With DFT-r2SCAN, we obtain for Co₂BaSe₂ (I4/mmm) a largest site-resolved magnetic moment of 1.96 μ_B and an energy gain of the FM state over the most stable alternative spin configuration of 10.2 meV per magnetic atom.

With HSE06+D3, we obtain for Rb3Mn2OsH9 (R-3m) a largest site-resolved magnetic moment of 3.83 μ_B, a net magnetization of 0.00 T and an energy gain of the FM state over the most stable alternative spin configuration of -10 meV per magnetic atom.

With r²SCAN+rVV10, we obtain for FeMnSb (P4/nmm) a largest site-resolved magnetic moment of 4.11 μ_B, a net magnetization of 0.00 T, a Fermi-level spin polarization magnitude of 0.0 % and an energy gain of the FM state over the most stable alternative spin configuration of -50 meV per magnetic atom.

With DFT-PBE, we obtain for Cr3Pt (Pm-3n) a largest site-resolved magnetic moment of 1.69 μ_B, a net magnetization of 0.00 T, a Fermi-level spin polarization magnitude of 0.0 % and an energy gain of the FM state over the most stable alternative spin configuration of -78 meV per magnetic atom.

Calculations on Ir₂SbS₃ (P2₁) with r²SCAN+rVV10 (remark: the magnetic order is undecided) yield a largest site-resolved magnetic moment of 0.11 μ_B, a net magnetization of 0.05 T, a Fermi-level spin polarization magnitude of 34 % and an energy gain of the FM state over the most stable alternative spin configuration of 3 meV per magnetic atom.

With r²SCAN+U, we obtain for V₄Li₅O₉ (P1) (remark: the magnetic order is undecided) a largest site-resolved magnetic moment of 1.46 μ_B, a net magnetization of 0.00 T and an energy gain of the FM state over the most stable alternative spin configuration of -10 meV per magnetic atom.

With DFT-r2SCAN, we obtain for ruthenarsenite (RuAs) a largest site-resolved magnetic moment of 0.32 μ_B, a net magnetization of 0.00 T, a Fermi-level spin polarization magnitude of 0.0 % and an energy gain of the FM state over the most stable alternative spin configuration of -13 meV per magnetic atom.

With DFT-r2SCAN, we obtain for MnLiO₂ (Pmmn) a largest site-resolved magnetic moment of 3.16 μ_B, a net magnetization of 0.00 T and an energy gain of the FM state over the most stable alternative spin configuration of -132 meV per magnetic atom. Experiment gives it an ordered moment of 3.69 μB (for Mn, at 11 K, by neutron diffraction, on a powder).

With PBE+D3, we obtain for Li2CuO2 (Immm) a largest site-resolved magnetic moment of 0.56 μ_B, a net magnetization of 0.00 T and an energy gain of the FM state over the most stable alternative spin configuration of -12 meV per magnetic atom. In experiments on it, the ordered moment is 0.963 μB (orthorhombic Immm, single crystal, for Cu, 2 K, single-crystal neutron diffraction) and the saturation moment per atom is 0.198 μB (single crystal, in a saturating field, 1.45 K, pulsed-field magnetization to 60 T).

Calculations on MnKSe₂ (C2/c) with DFT-PBE yield a largest site-resolved magnetic moment of 2.99 μ_B, a net magnetization of 0.00 T and an energy gain of the FM state over the most stable alternative spin configuration of -159.5 meV per magnetic atom.

Calculations on Ni₂EuB₆ (Cmmm) with DFT-PBE yield a largest site-resolved magnetic moment of 6.38 μ_B, a net magnetization of 0.87 T, a Fermi-level spin polarization magnitude of 49 % and an energy gain of the FM state over the most stable alternative spin configuration of 2 meV per magnetic atom.

Calculations on YCl (R-3m) with DFT-PBE yield a largest site-resolved magnetic moment of 0.25 μ_B, a net magnetization of 0.15 T, a Fermi-level spin polarization magnitude of 78 % and an energy gain of the FM state over the most stable alternative spin configuration of 0.0 meV per magnetic atom.

With DFT-r2SCAN, we obtain for CsGdPt6Be2 (P6/mmm) a largest site-resolved magnetic moment of 7.02 μ_B, a net magnetization of 0.37 T, a Fermi-level spin polarization magnitude of 9 % and an energy gain of the FM state over the most stable alternative spin configuration of 1 meV per magnetic atom.

Calculations on Rb2NbCl6 (I4/mmm) with DFT-r2SCAN yield a largest site-resolved magnetic moment of 0.62 μ_B, a net magnetization of 0.00 T and an energy gain of the FM state over the most stable alternative spin configuration of -3 meV per magnetic atom.

Calculations on CoKO₂ (P4/nmm) with DFT-r2SCAN yield a largest site-resolved magnetic moment of 2.59 μ_B, a net magnetization of 0.00 T and an energy gain of the FM state over the most stable alternative spin configuration of -166 meV per magnetic atom.

With DFT-r2SCAN, we obtain for AgRaF₆ (P-1) a largest site-resolved magnetic moment of 0.38 μ_B, a net magnetization of 0.00 T and an energy gain of the FM state over the most stable alternative spin configuration of -2 meV per magnetic atom.

Calculations on ThFeS₃ (Cmcm) with r²SCAN+rVV10 yield a largest site-resolved magnetic moment of 3.32 μ_B, a net magnetization of 0.00 T and an energy gain of the FM state over the most stable alternative spin configuration of -82 meV per magnetic atom.

With r²SCAN+U+rVV10, we obtain for ordered W₀.₅Mo₀.₅Cl₃ (F222) a largest site-resolved magnetic moment of 2.13 μ_B, a net magnetization of 0.00 T and an energy gain of the FM state over the most stable alternative spin configuration of -30 meV per magnetic atom.

Calculations on L12 Pd₃Fe (Pm-3m) with DFT-r2SCAN yield a largest site-resolved magnetic moment of 3.57 μ_B, a net magnetization of 0.90 T, a Fermi-level spin polarization magnitude of 48 % and an energy gain of the FM state over the most stable alternative spin configuration of 87.3 meV per magnetic atom. Experimentally, it has an ordered moment of 2.86 μB (for Fe, ordered alloy, neutron diffraction) and a saturation moment per atom of 1 μB (Cu3Au type, approximate value).

Calculations on GdPtCd (P-62m) with DFT-r2SCAN yield a largest site-resolved magnetic moment of 7.14 μ_B, a net magnetization of 1.32 T, a Fermi-level spin polarization magnitude of 26 % and an energy gain of the FM state over the most stable alternative spin configuration of 11 meV per magnetic atom.

Calculations on GdB₉ (P-3m1) with DFT-r2SCAN yield a largest site-resolved magnetic moment of 6.97 μ_B, a net magnetization of 0.78 T, a Fermi-level spin polarization magnitude of 29 % and an energy gain of the FM state over the most stable alternative spin configuration of 0.0 meV per magnetic atom.

Calculations on Co2SiO4 (Fd-3m) with r²SCAN+U yield a largest site-resolved magnetic moment of 2.62 μ_B and a net magnetization of 1.03 T. As measured, Co2SiO4 (Pnma) has an ordered moment of 3.87 μB (single crystal, for Co, Co1 site (4a), neutron diffraction).

Calculations on Fe₂RuC₆N₆ (P-31m) with DFT-r2SCAN yield a largest site-resolved magnetic moment of 3.43 μ_B and a net magnetization of 0.00 T.

Calculations on Sn₂Pt₂U (P4/nmm) with DFT-r2SCAN yield a largest site-resolved magnetic moment of 2.75 μ_B, a net magnetization of 0.00 T, a Fermi-level spin polarization magnitude of 0.0 % and an energy gain of the FM state over the most stable alternative spin configuration of -41 meV per magnetic atom.